DFT results

SnSi4C5 in R3m
functional: PET-OMAD-S+D3(BJ) (machine-learned potential)
lowest zone-centre optic mode frequency (negative when imaginary): 96.47 cm^-1

cubic CsO4Cl, under uniaxial strain of -1% in the [110] direction
functional: DFT-PBE
V/N: 22.0 Å^3/atom
observed: unstrained CsO4Cl (F-43m): volume = 21.01 Å³/atom (diffraction)

VTe4 in C2/c
functional: r²SCAN+D3(BJ)
mean radius of the first coordination shell around the tellurium site: 2.687 Å

orthorhombic PtSi, biaxial ε∥ = +3%, (001) plane
functional: PET-OMAD-S (machine-learned potential)
elastic strain energy: 21.05 meV/atom
⟨σ∥⟩ (tension positive): 7.052 GPa